Calculated properties

WTa5Al2 (P-4m2) | r²SCAN+D3(BJ) | electronic DOS in a window of about ±0.2 eV centered on the Fermi energy 1.253 states/eV per atom
BaAl2ZrO6 (P4/mmm) | rigid-ion Morse (force field) | volume 11 Å³/atom
GeNi<sub>3</sub>Pd<sub>3</sub>Si<sub>5</sub> (No. 99), -1.2% uniaxial strain along [110] | GGA-PBEsol | volume 13 Å³/atom
F<sub>6</sub>SrZr (No. 148) | PET-MAD-S 1.6 (machine-learned potential) | volume 22 Å³/atom
ZnO (P3m1), -1.2% uniaxial strain along [11-20] | PET-MAD-S 1.6 (machine-learned potential) | ΔE vs. the undeformed cell 0.533 meV per atom | uniaxial stress (+ tensile, − compressive) -1.290 GPa
Rh2Pd3 (R-3m), +1.6% uniaxial strain along [1-100], other dimensions held | TPSS | electronic DOS in a window of about ±0.2 eV centered on the Fermi energy 1.763 states/eV per atom
RhTi (No. 123) | r²SCAN | volume 15 Å³/atom; vs experimental value: volume 14.95 Å³/atom (diffraction)
TiNbSn2As2 (P4mm) | rev-vdW-DF2 | electronic DOS in a window of about ±0.2 eV centered on the Fermi energy 0.346 states/eV per atom